Task: estimate the B3LYP result for SnP2S6 [R3] (geometry optimized at the r²SCAN+rVV10 level) (remark: it relaxed far from the starting structure).
Answer: theoretical E_g 2.44 eV
Measurements on SnP2S6 (R3) find a band gap of 2.3 eV (layered rhombohedral R3, single crystal, UV-Vis-NIR transmission).